DFT results

Within PBE+D3(BJ), an As dopant on a S site (site 3 of 4) in NbW3S8 (Pmm2, No. 25) (1-in-16 replacement) is found to have an a-axis lattice constant of 3.183 angstrom, a lattice parameter b of 12.11 angstrom, a unit cell dimension c of 5.525 angstrom, an average distance from the impurity site to the 3 nearest atoms of 2.609 angstrom and a ΔV/V (per-atom volumes) of 0.642 %.
Within DFT-r2SCAN, aluminum niobate (Pbcn, No. 60) is found to have an a-axis lattice constant of 4.478 angstrom, a lattice parameter b of 11.30 angstrom and a unit cell dimension c of 4.759 angstrom.
VTiSi2 (Cmmm, No. 65) was studied in DFT-PBEsol, where its a-axis lattice constant equals 3.436 angstrom, its lattice parameter b equals 4.195 angstrom, its unit cell dimension c equals 7.424 angstrom, its calculated density equals 4.810 g/cm^3, its avg. NN distance r_NN equals 2.504 angstrom and its closest atom–atom distance equals 2.478 angstrom.
MnFe2 (Cmmm, No. 65) was studied in DFT-PBE, where its a-axis lattice constant equals 2.799 angstrom, its lattice parameter b equals 3.977 angstrom, its unit cell dimension c equals 12.08 angstrom, its calculated density equals 8.232 g/cm^3, its avg. NN distance r_NN equals 2.431 angstrom and its closest atom–atom distance equals 2.431 angstrom.
Within DFT-PBEsol, ordered Mg0.75Zn0.25S0.5Te0.5 (Cmm2, No. 35) is found to have an a-axis lattice constant of 8.405 angstrom, a lattice parameter b of 8.522 angstrom and a unit cell dimension c of 5.895 angstrom.
C substituting for As (site 1 of 2) in Ga2PAs (R3m) (1 in 8) was studied in DFT-PBEsol, where its a-axis lattice constant equals 3.868 angstrom, its unit cell dimension c equals 38.05 angstrom, its average distance from the impurity site to the 4 nearest atoms equals 2.031 angstrom and its ΔV/V (per-atom volumes) equals -3.848 %.
Within DFT-PBE, a Ga dopant on a Si site (next to 4 Ir and 6 Si) in CoIr2Si6 (P-3m1, No. 164) (1-in-24 replacement) is found to have an a-axis lattice constant of 3.888 angstrom, a unit cell dimension c of 10.12 angstrom, an average distance from the impurity site to the 10 nearest atoms of 2.741 angstrom and a ΔV/V (per-atom volumes) of 0.098 %.
K3Au3Sb2 (R-3m, No. 166) was studied in DFT-PBE, where its a-axis lattice constant equals 6.380 angstrom and its unit cell dimension c equals 21.80 angstrom. In experiments on K3Au3Sb2 (R-3m), a = 6.198, c = 21.52 Å (diffraction).